When ordered Mg0.25Zn0.75Se0.5Te0.5 in Pm, No. 6 is calculated with HSE06 hybrid DFT, the formation energy is -0.85 eV/atom. We ran PET-MAD-S 1.6 (machine-learned potential) on PbSn4S5 (lead tin sulfide) in C2/m, No. 12 (remark: without LO-TO splitting) and found that its highest zone-center phonon frequency is 211 cm-1. When MoTiCN in P-6, No. 174 (at the lattice parameters of ZrMoCN) is calculated with DFT (PBEsol), the phonon-limited resistivity at 300 K is 101.4 μΩ cm. We ran DFT-LDA on CaCo2Si2 (calcium cobalt silicide) in I4/mmm, No. 139 (remark: doubtful: it includes the strain energy of another functional's geometry) and found that its formation energy is -0.74 eV/atom. When ZrSnICl5 in P1, No. 1 is calculated with r2SCAN meta-GGA, the shear modulus (Hill average) is 4.89 GPa, the Young's modulus (Hill average) is 12.83 GPa, the energy of mixing from SnZrCl6 and SnZrI6 in the R-3 structure is 1.190 meV/atom, the Poisson's ratio (Hill average) is 0.310, the longitudinal speed of sound in a polycrystal is 2.292 km/s and the transverse speed of sound in a polycrystal is 1.202 km/s. When NbTa2Mo in Fm-3m is calculated with DFT (PBEsol), the formation energy is -0.08 eV/atom. When ZnCd5SSe5 in R3, No. 146 is calculated with r2SCAN0, the volume is 26.9 Å³/atom. We ran r2SCAN meta-GGA on RbH in P63/mmc and found that its calculated band gap is 3.22 eV. In the lab, RbH (Fm-3m) shows an optical gap of 4.91 eV (at an unstated temperature, by optical transmission).